DFT results

formula & symmetry & case & lab value & functional & remark & result \\
\hline
Cu3Sn & P63/mmc, #194 & - & Cu3Sn (Cmcm): volume = 14.29 Å³/atom (293 K, diffraction) & r2SCAN & - & cell volume per atom 14.0 Å3/atom \\
AgGaOS & P21/c, #14 & - & - & r2SCAN & - & formation energy -1.01 eV/atom \\
Ca2AgCuO4 & Cmce & - & - & r2SCAN & - & bulk modulus K 107 GPa \\
Y2Sc4O9 & P63cm, #185 & temperature: 300, mass of: Y, mass: 45.0 & - & Boltzmann equation in r²SCAN, with Y's mass set to 45 & - & relative coherence contribution to the lattice thermal conductivity at 300 K (BTE, r2SCAN, one element's mass changed) 10.66 %; four-phonon contribution to the total scattering rate of heat-carrying phonons at 300 K with one element's mass modified (BTE, r2SCAN) 6.7 %; phonon mean free path at 50% cumulative lattice thermal conductivity at 300 K (BTE, r2SCAN, one element's mass changed) 32.3 nm; a-axis lattice thermal conductivity κ_lat at 300 K with mass substitution on one element (r2SCAN, phonon BTE) 8.75 W/(m·K); b-axis lattice thermal conductivity at 300 K (BTE, r2SCAN) with the atomic mass of one element changed 8.75 W/(m·K); c-axis lattice thermal conductivity at 300 K from the Boltzmann transport equation in r2SCAN with the atomic mass of one element altered 7.70 W/(m·K) \\
rutile SnO2 & P42/mnm & - & band gap = 3.6 eV (bulk) & G0W0 with spin-orbit coupling & - & computed bandgap 3.31 eV \\
TcPt2 & P-3m1, #164 & - & - & optB86b-vdW & - & formation energy -0.11 eV/atom \\
Nd3MoCr2B12 & C2/m, #12 & - & - & r2SCAN & - & G 186 GPa; Young modulus 423 GPa \\
Ti2GaB2 & P-6m2, #187 & - & - & PBEsol & - & formation energy -0.87 eV/atom \\
BiScS3 & Pnma, #62 & gap: own, wavelength: 589, thickness: 500 & - & r²SCAN with independent particles and r²SCANh's gap, at 589 nm & - & sub-direct-gap refractive index n(589 nm) 3.34; birefringence at 589 nm (if below the direct band gap) 0.055 \\
Cu14GaGe & Amm2, #38 & - & - & r2SCAN & - & calculated density 9.00 g/cm3; E_hull (compound itself excluded from the hull) 40 meV atom⁻¹; cohesive energy 3.82 eV/atom; DOS at E_F 0.32 per eV per atom \\
V2Cr2SiB6 & Cmmm, #65 & - & - & a calculation of the electrons' pair interaction (RPA screening on LDA's bands) & - & screened Coulomb interaction parameter μ 0.34 \\
K3WN3 & Cmcm & - & - & HSE06 & - & computed bandgap 2.49 eV \\
Sc3VO & P4/mmm, #123 & - & - & r2SCAN & - & formation energy -1.22 eV/atom \\
OsIr & Pmma, #51 & - & - & r2SCAN & with spin-orbit coupling & E_hull (compound itself excluded from the hull) 42 meV atom⁻¹ \\
Ba2AuAs & Cmcm, #63 & - & - & Boltzmann equation in r²SCAN+rVV10 & - & proportion of κ_L due to wave-like phonon tunnelling at 300 K (Boltzmann equation, r2SCAN) 6.70 %; average phonon broadening relative to mode frequency at 300 K from the BTE with the r2SCAN functional 2.98 % \\
aluminum orthoborate (AlBO3) & P6322, #182 & - & - & r2SCAN & - & calculated density 3.54 g/cm3; E_hull (compound itself excluded from the hull) 104 meV atom⁻¹; cohesive energy 6.50 eV/atom \\
Sc6TeO12 & R-3, #148 & - & - & HSE06 & - & maximum phonon frequency ω_max at Γ (HSE06, no NAC) 775 1/cm; HSE06 I_IR of the most intense line 3365 km/mol per formula unit; total IR intensity per unit volume (HSE06) 87.81 km/mol per Å³; fraction of the total IR intensity in the strongest line (HSE06) 18 % \\
Re3Mn & P63/mmc, #194 & - & - & r2SCAN & - & largest atom-resolved magnetic moment 2.88 μ_B; μ_0M_s 0.00 T; unsigned degree of spin polarisation at E_F 0.00 %; lowest energy among non-FM spin configurations, referenced to FM -46 meV per magnetic atom \\
Mg2VO3 & P-3m1, #164 & temperature: 300 & - & Boltzmann equation in PET-OMat, on a structure that the potential relaxed and DFT didn't & - & mean LTC at 300 K (phonon Boltzmann equation, machine-learned force field) 20.74 W/(m·K); lattice thermal conductivity along the most conductive direction at 300 K from the Boltzmann transport equation with a machine-learned potential 22.22 W/(m·K); lattice thermal conductivity along the least conductive direction at 300 K (BTE, machine-learned potential) 17.78 W/(m·K); ratio of largest to smallest principal lattice thermal conductivity at 300 K from the phonon Boltzmann equation with a machine-learnt potential 1.25; direction-averaged LTC in the isotopically pure limit at 300 K (MLP-based phonon BTE) 21.79 W/(m·K); average fractional linewidth Γ/ω at T = 300 K from the phonon BTE with an ML potential 0.99 % \\
SrTh4V6O24 & C2, #5 & - & - & r²SCAN+U & - & formation energy -3.12 eV/atom \\
ScTi2N3 & P-3m1, #164 & - & - & r2SCAN & - & bulk modulus K 267 GPa \\
NdMnB4 & Pbam, #55 & - & - & r2SCAN & - & cell volume per atom 10.5 Å3/atom \\
LiY6Al3Se14 & P3, #143 & - & - & r²SCAN+rVV10 & - & G 32 GPa; Young modulus 82 GPa \\
WBO3 & P6322, #182 & - & - & r²SCAN+U & - & net magnetization 0.00 μ_B/atom \\